With PET-MAD-S 1.6 (machine-learned potential), we obtain for K2AgF5 (space group P4/mmm) a volume of 17.8 Å³/atom.
With r²SCAN, we obtain for Ge1 Pd2 Pt2 Si1 (space group No. 156) ((2+2) SL) a volume of 15.6 Å³/atom.
With PET-OMat-S (machine-learned potential), we obtain for B1 C1 Ni2 (space group No. 12) ((2+2) SL) a volume of 8.2 Å³/atom.
With DFT-LDA, we obtain for rock-salt cadmium telluride a volume of 25.9 Å³/atom. In experiments on CdTe (F-43m), the volume is 34.01 Å³/atom (diffraction).
With GGA-PBEsol, we obtain for B1 C2 Mo1 W1 (space group No. 44) ((1+1) SL) a volume of 9.2 Å³/atom.
With optPBE-vdW, we obtain for Ba2SbSnP (space group P21/m) a volume of 38.5 Å³/atom.
With PET-MAD-S 1.6 (machine-learned potential), we obtain for Ge1 Mo2 Nb1 Si1 Zr1 (space group No. 6) ((1+1) SL) a volume of 16.5 Å³/atom.
With r²SCAN, we obtain for Cs3 Rb3 Se5 Te1 (space group No. 157) ((1+1) SL) a volume of 44.0 Å³/atom.
Calculations on P1 Sb1 Zn1 (space group No. 160) with AM05 yield a volume of 19.8 Å³/atom.
With r²SCAN+D3(BJ)-ATM, we obtain for La6 Lu1 O2 Y1 (space group No. 123) ((1+1) SL) a volume of 27.4 Å³/atom.
Calculations on Ni2 Rh4 Ta1 W1 (space group No. 38) ((3+3) SL) with PET-OMat-S (machine-learned potential) yield a volume of 13.8 Å³/atom.
Calculations on Cd1 Hg1 S1 Se1 (space group No. 156) ((3+3) SL) with PET-OMAD-S (machine-learned potential) yield a volume of 21.3 Å³/atom.